{"formula": "Ba3 Ni4 Si4 Sr1", "sg": "I4mm", "xc": "r²SCAN", "V/N [Å³/atom]": 26.3}
{"formula": "ordered Ta0.25Nb0.75P", "sg": "Cm", "xc": "HSE", "V/N [Å³/atom]": 15.6}
{"formula": "As2 Ga2 In1 Sb1", "sg": "Cm", "xc": "r²SCAN", "V/N [Å³/atom]": 26.5}
{"formula": "VBrCl", "sg": "P3m1", "xc": "rVV10", "remark": "not the ground state", "V/N [Å³/atom]": 23.7}
{"formula": "Ba3MgO", "sg": "Pm-3m", "case": "+2% biaxial strain in the (001) plane", "xc": "DFT-LDA", "V/N [Å³/atom]": 32.1}
{"formula": "ordered Ge0.25Si0.75", "sg": "P-4m2", "case": "+0.8% uniaxial strain along [100]", "xc": "r²SCAN", "V/N [Å³/atom]": 20.8}
{"formula": "Ir2 Ni1 Zr1", "sg": "P4/mmm", "xc": "GGA-PBEsol", "V/N [Å³/atom]": 14.5}
{"formula": "Heusler TiCo2Al", "sg": "Fm-3m", "case": "+2.4% biaxial strain in the (001) plane", "xc": "GGA-PBEsol", "V/N [Å³/atom]": 12.3}
{"formula": "Al3 As2 Ga1 P2", "sg": "Amm2", "xc": "r²SCAN", "V/N [Å³/atom]": 21.6}
{"formula": "scheelite calcium tungstate", "case": "at 12 GPa", "xc": "r2SCANh", "V/N [Å³/atom]": 11.7, "lab value": "CaWO4 (I41/a) at ambient pressure: volume = 13.02 Å³/atom (298 K, diffraction)"}
{"formula": "Cs1 F7 Lu2", "sg": "Cmmm", "xc": "r²SCAN", "V/N [Å³/atom]": 16.9}
{"formula": "SrAg4Sb2", "sg": "R-3m", "xc": "r²SCAN", "V/N [Å³/atom]": 23.6, "lab value": "volume = 23.19 Å³/atom (295 K, diffraction)"}